## TiHfZn2N4 [Pc]
r²SCAN results
formation enthalpy: -1.11 eV per atom

## YOF [P4/n]
r²SCAN results
formation enthalpy: -4.18 eV per atom
experiment: YOF (R-3m): formation enthalpy = -4.266 eV/atom (powder, 298 K, oxide melt drop solution calorimetry)

## Tl2MgF4 [I4/mmm]
rev-vdW-DF2 results
formation enthalpy: -2.62 eV per atom

## Y4N3Br [R-3m]
r2SCAN+rVV10 results
formation enthalpy: -1.81 eV per atom